Crystal & Space group & System & Functional & Remark & Result & expt. \\
\hline
AgCoTe₄(201̄) surface & C2/m & top layer a half-occupied layer of Te, then Te and Co & r²SCAN+rVV10 & - & E_vac − EF 4.57 eV & - \\
Ba2MgGe2O7 & P-421m & - & r²SCAN & - & E_f -2.60 eV per atom & - \\
CaZn(CO₃)₂ & R3̄ & - & r²SCAN & - & energy above the hull (EAH) 1 meV per atom; cohesive energy Ec 5.59 eV per atom; ρ 3.50 g/cm³ & density 3.45 g/cm³ (minrecordite) \\
La₃CoGaS₇(101̄0) surface & P6₃ & top layer S, then S and La, from the bulk band edges & r²SCAN & - & ionization potential 5.72 eV & - \\
Sr₃P₁₄ & P2₁/c & point defect Si_P, Wyckoff position 4e at (0.38, 0.71, 0.73) & HSE06 & further charges may be stable & E(+1/-1) - E_VBM 0.84 eV; E_CBM - E(+1/-1) 1.70 eV & - \\
thallium nickelate & Pnma & - & r²SCAN & - & E_f -0.89 eV per atom & - \\
BaSbO(BO₃) & Pnma & point defect Te_Sb & HSE06 & - & E(+1/-1) - E_VBM 2.86 eV; E_CBM - E(+1/-1) 1.97 eV; E(-1/-3) - E_VBM 2.98 eV; E_CBM - E(-1/-3) 1.86 eV & - \\
Cu₂B₂SeS₃ & C2 & point defect N_S, 2b position, fractional coordinates 0, 0.72, 0.5 & DD-RSH-CAM & - & E(0/-1) - E_VBM 0.61 eV; E_CBM - E(0/-1) 2.28 eV & - \\
In0.75Y0.25N & P63mc & random alloy & r²SCAN & - & mixing energy 44.1 meV per atom; symmetric Margules parameter W 0.470 eV per shared site; ρ 6.28 g/cm³; deviation from Vegard's law, (V − V_Vegard)/V_Vegard 0.8 % & - \\
Cu₂WO₄ & P1̄ & point defect v_O, atomic position 2i: 0.49, 0.45, 0.66 & r²SCAN with HSE06 band edges & further charges may be stable & ZPL (e⁻ capture at q = +1) 1.19 eV; lattice relaxation energy for electron capture by the +1 charge state 0.45 eV; mean energy of the phonons coupled to electron capture by a center of charge +1 43 meV; lower limit of the Huang-Rhys parameter for electron capture at q = +1 10.4; classical barrier for electron capture by multiphonon emission at a center of charge +1 0.31 eV; PL peak position for radiative electron capture by the +1 charge state 0.75 eV & - \\
marcasite-type copper diselenide(101) surface & - & top layer Se, then Cu & r²SCAN & - & outward displacement of the outermost Se atoms relative to the slab centre 0.05 Å & - \\
Cu₂MgGeTe₄ & I4̄2m & point defect Cr_Mg & r²SCAN+rVV10 with HSE06 band edges & further charges may be stable & number of unpaired electrons in the 0 charge state 4; number of unpaired electrons in the -1 charge state 5 & - \\
Sr₃YMg₄(100) surface & P4/mmm & top layer a half-occupied layer of Mg, then Sr₃Y & r²SCAN & - & E_vac − EF 3.11 eV & - \\
SrBi2Te4 & R-3m & (0001) surface, ending in Te over Bi, from the bulk band edges & HSE06 & - & ionization potential 5.48 eV & - \\
Li₄Nd₃Ge₄(001) surface & Immm & top layer 2 Li, then Ge & r²SCAN & - & E_vac − EF 3.29 eV & - \\
Sr₃TeS₂ & Immm & point defect Li_Sr, Wyck. 2a, frac. coords. 0 0 0 & r²SCAN+rVV10 with HSE06 band edges & further charges may be stable & number of unpaired electrons in the 0 charge state 1; number of unpaired electrons in the -1 charge state 0.00 & - \\
ZnC6H2O4N2·2H2O & P-1 & H vacancy, site 2i at 0.2 0.75 0.64 & HSE06 & further charges may be stable & E(+1/0) - E_VBM 0.59 eV; E_CBM - E(+1/0) 3.01 eV; E(0/-1) - E_VBM 3.58 eV; E_CBM - E(0/-1) 0.02 eV & - \\
baddeleyite-type NbON & P21/c & C on O's site & r²SCAN with HSE06 band edges & further charges may be stable & emission FWHM at 300 K for electron capture in charge state +3 0.55 eV & - \\
α-GeSe & Pnma & - & r²SCAN+rVV10 & - & V/N 23.6 Å³/atom & volume 22.57 Å³/atom (diffraction) \\
Mg4P6N12Se & I-43m & (110) surface, ending in half a plane of P over 2 N & r²SCAN & - & occupied surface-state energy referenced to the valence band top 1.53 eV; depth of empty surface states below the conduction band minimum 2.15 eV; tensile surface stress τ averaged over in-plane directions -0.1 N/m & - \\
SrTa₄O₁₁(112̄0) surface & P6₃22 & top layer 2 O, then a half-occupied layer of O, 2 Ta, TaO₂ and 2 O & r²SCAN & - & E_surf 1.10 J m-2 & - \\
SnB4O7 & Pmn21 & Sn vacancy & r²SCAN with HSE06 band edges & further charges may be stable & ZPL (e⁻ capture at q = -1) 3.57 eV; lattice relaxation energy for electron capture by the -1 charge state 1.09 eV; mean energy of the phonons coupled to electron capture by a center of charge -1 89 meV; classical barrier for electron capture by multiphonon emission at a center of charge -1 1.40 eV; PL peak position for radiative electron capture by the -1 charge state 2.47 eV; emission FWHM at 300 K for electron capture in charge state -1 0.76 eV & - \\
bixbyite scandium oxide & Ia3̄ & P diffusing interstitially, singly negative & r²SCAN & - & 3D migration energy barrier Em 1.21 eV & - \\
Ba₂CoWO₆(100) surface & Fm3̄m & top layer CoWO₄, then O and, on the other side, top layer O, then 2 Ba & r²SCAN+U & - & avg. surface energy γs 1.21 J m-2; occupied surface-state energy referenced to the valence band top 0.72 eV; mean surface stress (fxx + fyy)/2 (tension positive) 1.9 N/m & - \\